Simulation summary

Hf3S4 in Pm-3m | DFT (r2SCAN) | mean atomic volume 19 Å^3/atom
TiRuSn in F-43m | DFT-PBE | mean atomic volume 20 Å^3/atom
LiWN2 in P63/mmc | vdW-DF3-opt2 | mean atomic volume 10 Å^3/atom
Nb2Sb3O8(BO3) in P-1 | DFT (r2SCAN) | mean atomic volume 14 Å^3/atom
barium hexafluorotitanate (BaTiF6) in R-3m | DFT (r2SCAN) | mean atomic volume 14 Å^3/atom
K2MgCl4 in P21 | DFT (r2SCAN) | mean atomic volume 30 Å^3/atom
ScMgRu2 in Fm-3m | DFT (r2SCAN) | mean atomic volume 16 Å^3/atom
HfSeS in P2_1/m | DFT (r2SCAN) | mean atomic volume 25 Å^3/atom
Sr3InAs3 in Cm | DFT (r2SCAN) | mean atomic volume 30 Å^3/atom
(NO2)NO2Cl2F4 in P1 | PBE+D3 | mean atomic volume 18 Å^3/atom
β-germanium telluride | optB86b-vdW | mean atomic volume 27 Å^3/atom; vs measured: volume 26.81 Å³/atom (diffraction)
Bi2Ti2PoS4 in P-6m2 | r2SCAN+D4 | mean atomic volume 24 Å^3/atom
AgGaCl5 in C2 | r2SCAN+rVV10 | mean atomic volume 24 Å^3/atom
KLiBeF4 in R3 | r2SCAN+rVV10 | mean atomic volume 14 Å^3/atom
KMg4(BO3)3 in P2/c | DFT (r2SCAN) | mean atomic volume 14 Å^3/atom
zirconium nitride fluoride (ZrNF) in R-3m | r2SCAN+D4 | mean atomic volume 12 Å^3/atom
Li3CoNi3Al7 in R3m | DFT-PBEsol | mean atomic volume 12 Å^3/atom
NaCaF3 in Cmcm, NM calculation | r2SCAN+rVV10 | mean atomic volume 14 Å^3/atom
strontium azide (Sr(N3)2) in Fddd | DFT (r2SCAN) | mean atomic volume 15 Å^3/atom
CaAlH in P4/nmm | DFT (r2SCAN) | mean atomic volume 20 Å^3/atom
LuIn2 in Cmmm | DFT (r2SCAN) | mean atomic volume 24 Å^3/atom
NaScO2 in Fddd | DFT (r2SCAN) | mean atomic volume 11 Å^3/atom; vs measured: NaScO2 (R-3m): volume 11.77 Å³/atom (diffraction)
LiPF6 in R-3 | r2SCAN+rVV10 | mean atomic volume 13 Å^3/atom
TaCr3H8 in Pm-3m | DFT (r2SCAN) | mean atomic volume 7 Å^3/atom
WMo2Se6 in P-6m2 | r2SCAN+D4 | mean atomic volume 21 Å^3/atom
MgBCH in P2/c | DFT (r2SCAN) | mean atomic volume 10 Å^3/atom
NiPt3Be2 in Cmcm | DFT (r2SCAN) | mean atomic volume 12 Å^3/atom
thorium monotelluride (ThTe) in P-6m2 | DFT (r2SCAN) | mean atomic volume 32 Å^3/atom; vs measured: ThTe (Pm-3m): volume 28.27 Å³/atom (diffraction)
Na9H4F5 in Immm | HSE06+D3 | mean atomic volume 12 Å^3/atom
antimony trifluoride (SbF3) in Pnma | r2SCAN+D3 | mean atomic volume 16 Å^3/atom; vs measured: SbF3 (Ama2): volume 16.76 Å³/atom (diffraction)
α-tellurium dioxide | DFT (r2SCAN) | mean atomic volume 15 Å^3/atom; vs measured: volume 14.66 Å³/atom (diffraction)
RbGaSn2O6 in C2/m | DFT (r2SCAN) | mean atomic volume 14 Å^3/atom